Simulation summary

| Crystal | Symmetry | Case | experiment | Theory | Remark | ΔE_f [eV per atom] |
|---|---|---|---|---|---|---|
| tetragonal K₂TeO₂F₄ | I4/m, no. 87 | - | - | RPA@r2SCAN | - | -2.19 |
| monoclinic MnS₅F | C2, no. 5 | - | - | r2SCAN+rVV10 | doubtful: it includes the strain energy of another functional's geometry | -0.63 |
| tetragonal Ti₂MoNi intermetallic | P4/mmm, no. 123 | - | - | LDA | - | -0.31 |
| triclinic Ge₃H₁₀Cl₂N₂O₄ | P1̄, no. 2 | - | - | MACE-MPA-0+D3(BJ) (machine-learned potential) | - | -0.21 |
| tetragonal calcium vanadium oxide (Ca₂VO₄) | I4/mmm, no. 139 | - | - | PBEsol | - | -2.88 |
| orthorhombic Hf₄InAl intermetallic | Cmmm, no. 65 | - | - | HSE06 | doubtful: it includes the strain energy of another functional's geometry | -0.25 |
| cubic hafnium indium nitride (Hf₃InN) | Pm3̄m, no. 221 | - | - | MS2 | doubtful: it includes the strain energy of another functional's geometry | -0.78 |
| rhombohedral GeIrF₆ | R3̄, no. 148 | - | - | SevenNet-l3i5 (machine-learned potential) | - | -1.75 |
| trigonal Hg₅Cd₃S₇Se | P3m1, no. 156 | - | - | LDA | - | -0.53 |
| tetragonal Cu₂NF | I4₁/amd, no. 141 | - | - | r²SCAN | doubtful | -0.21 |
| tetragonal SrCu₂Ga₂ intermetallic | P4/nmm, no. 129 | - | - | PBEsol | - | -0.29 |
| rhombohedral InB₆As₇ | R3, no. 146 | - | - | SCAN | - | 0.02 |
| Ta2TiSiC4 | P3m1 | P3m1 order with 10% unlike pairs | - | PBEsol | - | -0.01 |
| hexagonal ZrSiC₂ | P6₃mc, no. 186 | - | - | PBEsol | - | 0.00 |
| tetragonal gold antimonide (AuSb₄) | I4₁/a, no. 88 | - | - | SCAN | doubtful: it includes the strain energy of another functional's geometry | 0.13 |
| trigonal Mo₂TaSe₂Te₄ | P3m1, no. 156 | - | - | r2SCAN+rVV10 | - | -0.50 |
| rhombohedral calcium zinc tungsten oxide (Ca₂ZnWO₆) | R3, no. 146 | - | - | r²SCAN | - | -2.70 |
| hexagonal lithium cobalt oxide (LiCoO₂) | P6₃/mmc, no. 194 | - | LiCoO2 (R-3m): formation enthalpy -678.1 kJ/mol (powder, 298 K, high-temperature oxide melt drop solution calorimetry) | HSE06 | doubtful: it includes the strain energy of another functional's geometry | -1.73 |
| orthorhombic CoNiAl₂ intermetallic | Pmma, no. 51 | - | - | r²SCAN | - | -0.62 |
| orthorhombic gold tin antimonide (Au₁₂Sn₃Sb) | Fmm2, no. 42 | - | - | PBEsol | - | -0.05 |
| BaCuSb | P63/mmc | - | - | PET-MAD-S 1.6 (machine-learned potential) | - | -0.86 |
| hexagonal copper indium bismuth antimonide (Cu₆In₂BiSb) | P6̄m2, no. 187 | - | - | optPBE-vdW | - | 0.19 |
| monoclinic cesium calcium zinc telluride (Cs₂CaZn₂Te₄) | C2/m, no. 12 | - | - | PBEsol | - | -0.95 |
| monoclinic scandium tungsten nitride (Sc₃WN₄) | P2/c, no. 13 | - | - | LDA | doubtful: it includes the strain energy of another functional's geometry | -2.20 |